DFT results

Crystal, Symmetry, Case, expt., Method, Remark, Formation energy from the elements [eV atom⁻¹]
ordered Mg0.25Zn0.75O, Amm2, -, -, PBE, doubtful: it includes the strain energy of another functional's geometry, -1.70
strontium calcium niobium oxide Sr3Ca3Nb2O8, Fmmm, -, -, SevenNet-l3i5 (machine-learned potential), -, -2.19
TiGe2O6, C2, -, -, SevenNet-0 (machine-learned potential), -, -2.13
SbGaSe2Te, R3m, "sheet, 1 layer", -, PBE, doubtful: it includes the strain energy of another functional's geometry, -0.25
gadolinium scandium indium oxide Gd3Sc4InO12, P3m1, -, -, MACE-MPA-0 (machine-learned potential), -, -3.28
Cd4ZnSeS4, Cm, -, -, PBEsol, -, -0.65
BaGa3Au2 intermetallic, P-3m1, -, -, PBEsol, -, -0.46
Heusler Co2FeGe, -, -, "formation enthalpy = -46.39 kJ/mol, or -0.1202 eV/atom (powder, 298 K, high-temperature direct synthesis calorimetry)", LDA, doubtful: it includes the strain energy of another functional's geometry, -0.14